Simulation summary

CaZnIn5 (space group P4/mmm, No. 123) by AM05 -> average volume per atom 24.4 Å³/atom
1T-PtSe2 by LDA (remark: doubtful: it relaxed to a cell whose proportions differ from the given one's by over 8%) -> average volume per atom 19.3 Å³/atom [lab value: volume = 20.18 Å³/atom (diffraction)]
BaSnV2O8 (space group P-3m1, No. 164) by PET-OMat-S (machine-learned potential) -> average volume per atom 17.2 Å³/atom
Cd4Zn2Se3STe2 (space group C2) by r2SCAN -> average volume per atom 28.1 Å³/atom
HfTaIn4 (space group P4/mmm, No. 123), -2% biaxial strain in the (001) plane by r²SCAN-L -> average volume per atom 21.9 Å³/atom
BiAlO3 (space group Cm, No. 8) by SevenNet-0 (machine-learned potential) -> average volume per atom 12.4 Å³/atom
In2Al2P3Sb (space group Pmm2, No. 25) by r2SCAN -> average volume per atom 25.1 Å³/atom
Cu3TaSe4 (space group P-43m, No. 215) by r2SCAN -> average volume per atom 21.8 Å³/atom
HfZrRu2As2 (space group P-4m2) by PET-OMAD-S (machine-learned potential) -> average volume per atom 18.3 Å³/atom
B5N2PAs2 (space group R3m, No. 160) by HSEsol -> average volume per atom 9.9 Å³/atom
BaSrZn2SiGa (space group P3m1, No. 156) by r²SCAN+SOC -> average volume per atom 26.2 Å³/atom
CsBe4P3 (space group P4/mmm, No. 123), at 16 GPa by PBEsol -> average volume per atom 13.7 Å³/atom
CaFe2O3 (space group Immm, No. 71) by MACE-MPA-0 (machine-learned potential) -> average volume per atom 11.9 Å³/atom
GaPGeS (space group P3m1, No. 156) by HSE06+D3(BJ) -> average volume per atom 20.9 Å³/atom
Ba2PtH4 (space group I4/mmm, No. 139) by HSE06 -> average volume per atom 17.6 Å³/atom
CsO3Cl (space group P2_1/m, No. 11) by PBEsol -> average volume per atom 22.0 Å³/atom [lab value: CsO3Cl (R3m): volume = 19.67 Å³/atom (298 K, diffraction)]
YHfAs (space group P4/nmm, No. 129) by SCAN -> average volume per atom 21.7 Å³/atom
TaNiSi (space group C2/m, No. 12) by HSE06 -> average volume per atom 13.3 Å³/atom
Y2CoRu3P4 (space group C222) by HSE06 -> average volume per atom 14.8 Å³/atom
Al2NP (space group P-4m2, No. 115), -0.8% uniaxial strain along [100] by PBEsol -> average volume per atom 14.7 Å³/atom
Sc2NiIr (space group Cmmm, No. 65) by r²SCAN+rVV10 -> average volume per atom 16.0 Å³/atom
Au2ZnSnTe4 (space group I-42m, No. 121) by PET-OMat-S (machine-learned potential) -> average volume per atom 32.7 Å³/atom
HfTiO4 (space group Pmn2_1, No. 31) by PET-OMAD-S (machine-learned potential) -> average volume per atom 9.3 Å³/atom
YCu2Ge2 (space group I4/mmm, No. 139) by PET-OMAD-S (machine-learned potential) -> average volume per atom 16.3 Å³/atom